Computed values

With PET-MAD-S 1.6 (machine-learned potential), we obtain for CdHgS2 (space group No. 115) (4 + 4 superlattice) an atomic volume of 25.8 Å3/atom. With AM05, we obtain for Zn2GeO4 (space group No. 121) an atomic volume of 13.0 Å3/atom. Measurements on Zn2GeO4 (R-3) find a volume of 13.41 Å³/atom (diffraction). With r²SCAN, we obtain for BaCa2I4Br2 (space group No. 5) an atomic volume of 42.9 Å3/atom. Calculations on ZrTa3C4 (space group No. 65) with BLYP yield an atomic volume of 12.0 Å3/atom. With SevenNet-l3i5 (machine-learned potential), we obtain for CaCuNiGa2 (space group No. 119) an atomic volume of 17.7 Å3/atom. With AM05, we obtain for AgAlGeS4 (space group No. 82) an atomic volume of 22.4 Å3/atom. With r2SCAN+D3(BJ), we obtain for Nb4C2SeSTe2 (space group Cm) an atomic volume of 18.0 Å3/atom. With AM05, we obtain for PtRhB2 (space group No. 119) an atomic volume of 13.2 Å3/atom. With r²SCAN, we obtain for Ga6NPSb4 (space group Pmm2) an atomic volume of 23.8 Å3/atom. With GGA-PBEsol, we obtain for Zr5NbC2N4 (space group P-6m2) an atomic volume of 11.8 Å3/atom. With HSE, we obtain for Y2ScAg (space group No. 99) an atomic volume of 27.3 Å3/atom. With MS-B86bl, we obtain for L12 ZrPt3 (space group Pm-3m) an atomic volume of 16.0 Å3/atom. Experimentally, ZrPt3 (Pm-3m) has a volume of 15.88 Å³/atom (diffraction).